Computed values

When Al₂Li₂S₃Se (space group Amm2) (P1-type order, 50% pairs of dissimilar atoms) is calculated with HSE, the ΔE vs. C2 order is 130.7 meV atom⁻¹.
When DyFe3Al2 (space group P6/mmm) is calculated with GGA-PBE (remark: 4f levels left out), the computed gap between occupied and unoccupied bands at the sampled k-points (may overestimate the band gap, reported as 0 below 0.1 eV) is 0.00 eV.
When BiCsS₂ (space group R3m) is calculated with PET-OMat-S (machine-learned potential) (remark: without LO-TO splitting), the highest optical phonon frequency at Γ is 242 cm^-1.
We ran GGA-PBEsol on ordered Ga₀.₂₅Al₀.₇₅P (space group P4̄3m) and found that its lowest zone-centre optic mode frequency (negative when imaginary) is 113.8 cm^-1, its direction-averaged optical dielectric constant is 8.893, its zero-frequency electronic refractive index (directional average) is 2.982 and its n_e − n_o is 0.000.
We ran PBEsol+SOC on CoGeMn₂ (space group P4/mmm) (+3% (001) biaxial strain, out-of-plane dimension fixed) and found that its magnetization M is 1.37 μB per atom. In experiments on unstrained CoGeMn2 (F-43m), the saturation moment per atom is 0.7475 μB (polycrystal, 5 K, SQUID).
We ran HSE on SSbSc₂ (space group R3̄m) (at the lattice parameters of Sc₂BiS) and found that its elastic constant C13 is 51.55 GPa, its elastic constant C33 is 138.9 GPa, its elastic constant C44 is 62.11 GPa, its Poisson's ratio from the Hill-averaged bulk and shear moduli is 0.224, its v_L (polycrystal) is 5.535 km/s and its speed of sound (shear waves, polycrystal) is 3.299 km/s.
We ran DD-r²SCANH on SrPb5Te6 (space group C2/m) and found that its computed lowest direct bandgap is 1.609 eV.
When C₂H₁₀N₂O₅ (space group P2₁2₁2) (at a pressure of 2 GPa) is calculated with DD-RSH-CAM, the computed band-gap energy is 8.03 eV.
When GeMg₃Sc₂ (space group Pm) is calculated with MGGAC, the average DOS within approximately ±0.2 eV of the Fermi level is 0.736 states/eV per atom.
We ran GGA-PBEsol on AgNi₅Se (space group P4/mmm) and found that its average DOS within approximately ±0.2 eV of the Fermi level is 0.930 states/eV per atom, its polycrystalline shear modulus in the Voigt-Reuss-Hill approximation is 53.66 GPa, its Hill-averaged Young's modulus is 146.3 GPa, its elastic constant C11 is 219.4 GPa, its elastic constant C12 is 164.2 GPa and its elastic constant C13 is 153.3 GPa.
We ran r²SCAN on CaF₂ (space group Fm3̄m) (uniaxial strain ∥ [111]: +1%) and found that its hole eff. mass (directional harmonic avg.) is 1.991 m0, its strain energy per atom is 0.383 meV atom⁻¹ and its longitudinal stress in uniaxial tension (+) or compression (−) is 0.912 GPa.
When C₂H₆Mg (space group P2₁/c) is calculated with r²SCAN+D3(BJ), the electron band mass is 0.47 m0.